{"formula": "TaHfC", "sg": "P-1", "xc": "DFT-PBEsol", "density [g/cm³]": 14.02, "mean distance from Hf to its 3 nearest neighbours [Å]": 2.275}
{"formula": "rhombohedral Hg₂Be₃S₅", "sg": "R3m", "xc": "DFT-r2SCAN", "density [g/cm³]": 5.290, "mean distance to the nearest neighbour [Å]": 2.173, "lattice constant a [Å]": 3.670, "lattice constant c [Å]": 47.50, "mean distance from the Be site to its 4 nearest neighbours [Å]": 2.181}
{"formula": "hexagonal Fe₅Co", "sg": "P-62m", "xc": "DFT-PBEsol", "density [g/cm³]": 9.533, "mean distance to the nearest neighbour [Å]": 2.380, "lattice constant a [Å]": 4.205, "lattice constant c [Å]": 3.847, "mean distance from Co to its 12 nearest neighbours [Å]": 2.405, "mean distance from Fe to its 12 nearest neighbours [Å]": 2.404}
{"formula": "orthorhombic Mg₂HgZnTeSe₃", "sg": "Pmm2", "xc": "DFT-r2SCAN", "density [g/cm³]": 5.079, "mean distance to the nearest neighbour [Å]": 2.553, "lattice constant a [Å]": 4.304, "lattice constant b [Å]": 8.550, "lattice constant c [Å]": 6.033, "mean distance from Te to its 4 nearest neighbours [Å]": 2.703}
{"formula": "TaMoW6", "sg": "Cmmm", "xc": "DFT-r2SCAN", "density [g/cm³]": 17.82, "mean distance to the nearest neighbour [Å]": 2.749, "lattice constant a [Å]": 6.360, "lattice constant b [Å]": 8.995, "lattice constant c [Å]": 4.496, "mean distance from the Mo site to its 8 nearest neighbours [Å]": 2.749}
{"formula": "monoclinic InGa₃AsN₃", "sg": "Pm", "xc": "DFT-r2SCAN", "density [g/cm³]": 6.185, "mean distance to the nearest neighbour [Å]": 2.029, "lattice constant a [Å]": 5.737, "lattice constant b [Å]": 3.443, "lattice constant c [Å]": 5.994, "β of the conventional cell [°]": 90.25}
{"formula": "tetragonal Nb₃Cr", "sg": "P4/mmm", "xc": "DFT-r2SCAN", "density [g/cm³]": 8.403, "mean distance to the nearest neighbour [Å]": 2.737, "lattice constant a [Å]": 3.171, "lattice constant c [Å]": 6.499, "mean distance from the Nb site to its first shell of neighbours [Å]": 2.941}
{"formula": "tetragonal Sc₂MoAl₅", "sg": "I4mm", "xc": "DFT-r2SCAN", "density [g/cm³]": 3.911, "mean distance to the nearest neighbour [Å]": 2.692, "lattice constant a [Å]": 6.261, "lattice constant c [Å]": 6.949, "mean distance from the Al site to its first shell of neighbours [Å]": 2.839}
{"formula": "orthorhombic CaNiGa₂", "sg": "Cmcm", "xc": "DFT-r2SCAN", "density [g/cm³]": 5.507, "mean distance to the nearest neighbour [Å]": 2.540, "lattice constant a [Å]": 4.008, "lattice constant b [Å]": 10.40, "lattice constant c [Å]": 6.896, "mean distance from the Ni site to its 9 nearest neighbours [Å]": 2.641, "expt.": "a = 4.058, b = 10.364, c = 6.959 Å (293 K, Guinier X-ray powder diffraction, on the paper's own axes)"}
{"formula": "tetragonal Cr₂Zn", "sg": "I4/mmm", "xc": "DFT-PBEsol", "remark": "not the ground state; doubtful", "density [g/cm³]": 7.789, "mean distance to the nearest neighbour [Å]": 2.422, "lattice constant a [Å]": 2.932, "lattice constant c [Å]": 8.401, "mean distance from the Zn site to its 14 nearest neighbours [Å]": 2.698}
{"formula": "Mg2Zn3S4Se", "sg": "R3m", "xc": "DFT-r2SCAN", "density [g/cm³]": 3.502, "mean distance to the nearest neighbour [Å]": 2.371, "lattice constant a [Å]": 3.924, "lattice constant c [Å]": 48.21, "mean distance from the Mg site to its 4 nearest neighbours [Å]": 2.444}
{"formula": "hexagonal Ta₂Hf₂MoP₅", "sg": "P-6m2", "xc": "DFT-r2SCAN", "density [g/cm³]": 9.812, "mean distance to the nearest neighbour [Å]": 2.534, "lattice constant a [Å]": 3.372, "lattice constant c [Å]": 16.67, "mean distance from the Hf site to its 6 nearest neighbours [Å]": 2.631}